Calculated properties

r²SCAN predicts that α-MnO(OH) has a K0 of 95 GPa. Experimentally, MnO(OH) (Pnma) has a bulk modulus of 84 GPa (powder, energy-dispersive XRD in a multi-anvil press).

r²SCAN gives Na2IrP [P4/nmm, No. 129] a K0 of 28 GPa.

r2SCAN+U predicts that Mn11SiO24 [Pmmm, No. 47] has a shear modulus of elasticity of 126.8 GPa and an E of 326 GPa.

r2SCAN+rVV10 gives RhSbO4 [I41md] a net magnetic moment μ of 0.00 μ_B/atom.

PBE predicts that SrFeH8 [P2_1/m, No. 11] has a ρ of 3.04 g/cm³, an E_hull (compound itself excluded from the hull) of 19 meV atom⁻¹ and a cohesive energy Ec of 2.68 eV atom⁻¹.

r²SCAN gives SiP2H2 [Fdd2, No. 43] a calculated bandgap of 1.84 eV.

PBE gives LiCoPdF6 [P-31c, No. 163] a ρ of 4.61 g/cm³, an E_hull (compound itself excluded from the hull) of -4 meV atom⁻¹ and a cohesive energy Ec of 3.77 eV atom⁻¹.

r²SCAN predicts that Ti3NH4 [R-3m, No. 166] has an E_hull (compound itself excluded from the hull) of 14 meV atom⁻¹, a cohesive energy Ec of 4.43 eV atom⁻¹ and an electronic density of states at the Fermi level N(EF) of 0.29 per eV per atom.

r²SCAN predicts that AsSeS [I2_12_12_1, No. 24] has a ρ of 3.38 g/cm³ and a cohesive energy Ec of 2.85 eV atom⁻¹.

r²SCAN gives NiAs-type TiSe [P63/mmc] a mean atomic volume of 18.1 Å3/atom. Measurements on TiSe (P63/mmc) find a volume of 17.06 Å³/atom (diffraction).

r²SCAN gives Cs13Fe2O5 [P2, No. 3] a calculated bandgap of 0.00 eV.

r²SCAN predicts that Be(BF4)2 [I4_122, No. 98] has a ρ of 1.64 g/cm³ and a cohesive energy Ec of 5.21 eV atom⁻¹.